First-principles data

- InSb2O4Br (P4/mmm): HSE06 calculated widest DOS gap near the Fermi level E$_{F}$ 1.776 eV, calculated highest occupied to lowest unoccupied eigenvalue gap 1.776 eV
- YSbS$_{3}$ (No. 11): Hartree-Fock calculated widest DOS gap near the Fermi level E$_{F}$ 6.696 eV, calculated highest occupied to lowest unoccupied eigenvalue gap 6.696 eV
- ilmenite-type zinc metagermanate (No. 148), Te-on-Ge substitution (TeGe), 1 out of 8: r2SCAN+rVV10 calculated widest DOS gap near the Fermi level E$_{F}$ 1.781 eV, calculated highest occupied to lowest unoccupied eigenvalue gap 1.781 eV
- Ni$_{2}$SiO$_{4}$ (nickel(II) orthosilicate) (No. 227): SCAN0 (remark: doubtful: the step to a band edge, which was taken from another method's bands, may not hold here) calculated widest DOS gap near the Fermi level E$_{F}$ 6.389 eV, calculated highest occupied to lowest unoccupied eigenvalue gap 6.389 eV
- Cs$_{6}$OTe$_{2}$ (No. 225), As-on-Te substitution (AsTe), 12.5% As-doped: r2SCAN calculated widest DOS gap near the Fermi level E$_{F}$ 1.375 eV, calculated highest occupied to lowest unoccupied eigenvalue gap 0.000 eV
- YScIn2N4 (Cmmm), neutral O interstitial, 32-atom cell: MS0 calculated widest DOS gap near the Fermi level E$_{F}$ 0.566 eV, calculated highest occupied to lowest unoccupied eigenvalue gap 0.566 eV
- Cd$_{6}$ZnS$_{4}$Se$_{3}$ (No. 160), P-on-S substitution (PS) (site 3 of 4), 1 out of 12: r2SCAN+D3(BJ)-ATM calculated widest DOS gap near the Fermi level E$_{F}$ 1.020 eV, calculated highest occupied to lowest unoccupied eigenvalue gap 0.000 eV
- In3Ga3Al2P8 (P-4), neutral Ga-on-In antisite (site 2 of 2), 32-atom cell: AM05 calculated widest DOS gap near the Fermi level E$_{F}$ 1.501 eV, calculated highest occupied to lowest unoccupied eigenvalue gap 1.501 eV
- BaAu2O2 (I41/amd): HSE06 calculated widest DOS gap near the Fermi level E$_{F}$ 2.616 eV, calculated highest occupied to lowest unoccupied eigenvalue gap 2.616 eV
- chalcopyrite AgAlS2 (I-42d), Ir substituting for Ag, 1 in 10: r2SCAN calculated widest DOS gap near the Fermi level E$_{F}$ 0.844 eV, calculated highest occupied to lowest unoccupied eigenvalue gap 0.844 eV [experiment: undoped AgAlS2 (I-42d): band gap 3.13 eV (single crystal, room-temperature gap)]
- sodium gold lead telluride NaAuPbTe$_{2}$ (No. 2), Ag-on-Pb substitution (AgPb), 1 out of 6: HSE06 calculated widest DOS gap near the Fermi level E$_{F}$ 1.648 eV, calculated highest occupied to lowest unoccupied eigenvalue gap 0.000 eV
- Ag$_{2}$HgBr$_{4}$ (silver tetrabromomercurate) (No. 121), neutral antisite Br on the Hg sublattice (BrHg), calculated in a cell of 35 atoms: HSE06 calculated widest DOS gap near the Fermi level E$_{F}$ 2.117 eV, calculated highest occupied to lowest unoccupied eigenvalue gap 0.271 eV, net spin magnetisation per cell 1 Bohr magnetons, largest atomic spin magnetic moment 0.113 Bohr magnetons